Computed values

CsH [Pm3̄m, cubic] was studied in r²SCAN, where its V/N equals 27.8 Å³ per atom. When CsH (Fm-3m) is measured, the volume is 32.40 Å³/atom (diffraction).
Within r²SCAN, ordered Ga₀.₆Al₀.₄P₀.₈As₀.₂ [R3m, rhombohedral] (+0.5% biaxial strain in the (0001) plane) is found to have a V/N of 21.0 Å³ per atom.
TiNbRh6In4 [Cmmm] was studied in PET-MAD-S 1.6 (machine-learned potential) (remark: doubtful: it relaxed to a cell whose proportions differ from the given one's by over 8%), where its V/N equals 16.3 Å³ per atom.
Within r²SCAN, LaBiO4 [C2/c] (+0.5% uniaxial strain along [010]) is found to have a V/N of 14.9 Å³ per atom.
Within MACE-MPA-0 (machine-learned potential), Fe6GaGe2 [P-62m] is found to have a V/N of 12.6 Å³ per atom.
La₂HfRh₄Pb₃ [P4̄m2, tetragonal] was studied in BEEF-vdW, where its V/N equals 23.6 Å³ per atom.
Within HSE, ZrNbTi₂V₂Ru₂ [P4̄m2, tetragonal] is found to have a V/N of 16.1 Å³ per atom.
Within EAM (force field), Pt₂NiAgCo₈ [P2/m, monoclinic] (-1% uniaxial strain along [010]) is found to have a V/N of 12.1 Å³ per atom.
Within GGA-PBEsol, Zr3Bi2Sb [Cmcm] is found to have a V/N of 23.9 Å³ per atom.
PtPd₇ [Cmmm, orthorhombic] (-1.5% uniaxial strain along [001]) was studied in GFN1-xTB (tight binding), where its V/N equals 16.0 Å³ per atom.
Tl2ZnF4 [I4/mmm] was studied in HSE, where its V/N equals 17.5 Å³ per atom.
Zn3N2 [P-3m1] was studied in r²SCAN+D3(BJ)-ATM, where its V/N equals 10.8 Å³ per atom.
C₃H₂F₆O₄S₂ [P2₁, monoclinic] (at 4 GPa) was studied in r²SCAN+D3(BJ), where its V/N equals 10.2 Å³ per atom. Measurements on C3H2F6O4S2 (P21) at ambient pressure find a volume of 13.13 Å³/atom (294 K, diffraction).
Y₄CGa₂ [I4/mmm, tetragonal] was studied in SevenNet-l3i5 (machine-learned potential) (remark: doubtful: it relaxed to a cell whose proportions differ from the given one's by over 8%), where its V/N equals 24.4 Å³ per atom.
La₂NiAl₄Ge₂ [I4/mmm, tetragonal] (-1.2% biaxial strain in the (100) plane) was studied in PET-OMat-S (machine-learned potential), where its V/N equals 20.1 Å³ per atom.
Within GGA-PBEsol, ordered Al₂Sn₀.₅Si₀.₅Te [I4̄, tetragonal] (-1% biaxial strain in the (001) plane) is found to have a V/N of 27.7 Å³ per atom.
ordered ZnGeP₀.₅As₁.₅ [Fmm2, orthorhombic] was studied in PET-OMat-S (machine-learned potential), where its V/N equals 22.7 Å³ per atom.
Sr₃CuMoO₆ [C2/c, monoclinic] was studied in GGA-PBEsol, where its V/N equals 14.1 Å³ per atom.
Within PET-OMat-S+D3(BJ) (machine-learned potential), K2NiF4-type Ca₂SiO₄ is found to have a V/N of 10.6 Å³ per atom. In experiments on Ca2SiO4 (P21/c), the volume is 12.32 Å³/atom (diffraction).
Within Stillinger-Weber (force field), Zn₆SSe₂Te₃ [Amm2, orthorhombic] is found to have a V/N of 25.2 Å³ per atom.
ScPd2Ga4 [R-3m] (-2% uniaxial strain along [11-20]) was studied in r²SCAN, where its V/N equals 16.6 Å³ per atom.
Pb₄Sn₃S₇ [Imm2, orthorhombic] (-4.5% uniaxial strain along [100]) was studied in r²SCAN, where its V/N equals 25.3 Å³ per atom.
Sb₂CuTe₄ [P3m1, trigonal] was studied in DFT-LDA, where its V/N equals 29.1 Å³ per atom.
Within PET-OMat-S (machine-learned potential), SnSe [P6̄m2, hexagonal] is found to have a V/N of 28.2 Å³ per atom. Measurements on SnSe (Fm-3m) find a volume of 27.27 Å³/atom (diffraction).